crystal	symmetry	case	experiment	theory	remark	result
ErCd2In	Cmcm	-	-	r2SCAN	-	energy of formation -0.37 eV per atom
LiSrN	P-6m2	-	-	r2SCAN+rVV10	-	volume 14.2 Å³ per atom
NdNiAs	P63/mmc	compare: mixture	-	PBE	4f levels left out	volume in PBE 19.84 Å³ per atom; formation energy in PBE -1.034 eV per atom
AlGeSe	R-3m	-	-	r2SCAN	or more	hole mass in the heaviest direction 50 mₑ
Pb2ThS4	I-42d	-	-	r2SCAN+rVV10	-	static permittivity 97.6
Y2Pd6B	P4/mmm	-	-	r2SCAN	-	net moment 0.00 μB per atom
Pd2SbTe	P-6m2	-	-	r2SCAN	-	share of sunlight that a flat surface absorbs 29 %; plasmonic quality −ε1/ε2 at 633 nm 0.87; reflectance at 633 nm 70 %; transmittance of daylight through a film 10 nm thick 31 %
Sr(HF)2(HF2)F	P1	gap: G0W0, wavelength: 150, thickness: 500	-	r2SCAN with independent particles and G0W0's gap, at long wavelengths	-	long-wave refractive index by independent particles 1.33; long-wave birefringence by independent particles 0.046
LiNbPd6	P4/mmm	-	-	r2SCAN	-	Fermi velocity 3.53 10⁵ m/s
Ta2Si2CN4	P-6m2	-	-	r2SCAN+rVV10	-	energy of formation -1.00 eV per atom
NbSbO4	C2/c	-	-	r2SCAN	-	mean electron mass 0.57 electron masses
Hf2N2S	P-3m1	-	-	r2SCAN+rVV10	without LO-TO splitting	top optical phonon 627 cm⁻¹
rhombohedral ZnIn2S4	-	-	ZnIn2S4 (phase not stated): electronic permittivity 6 (in the basal plane, 300 K, uniaxial (non-spinel) modification, infrared)	r2SCAN	-	electronic permittivity by r2SCAN 6.83
VO(AsO4)	P4/n	-	VO(AsO4) (P21/c): volume 11.92 Å³/atom (298 K, diffraction)	r2SCAN	-	volume 11.9 Å³ per atom
Ca4GeS5	P21/m	-	-	r2SCAN+rVV10	-	volume 23.8 Å³ per atom
LiAg6In	Fm-3m	-	-	PBEsol	-	calculated band gap 0.00 eV